Q: What does rev-vdW-DF2 give for CdSnSe$_2$ (#99)?
A: The unit cell dimension a is 5.250 Å, the c is 3.935 Å, the calculated density is 5.956 g/cm3 and the average nearest-neighbor distance is 2.771 Å.

Task: estimate the r2SCAN result for La5AgPb3 (P63/mcm).
Answer: unit cell dimension a 9.839 Å, c 7.001 Å, calculated density 8.057 g/cm3, average nearest-neighbor distance 3.301 Å, d$_{min}$(La–first shell) 3.186 Å and maximum first-shell bond length around lanthanum 3.657 Å
Experiment gives it a = 9.773, c = 6.89 Å (powder X-ray diffraction).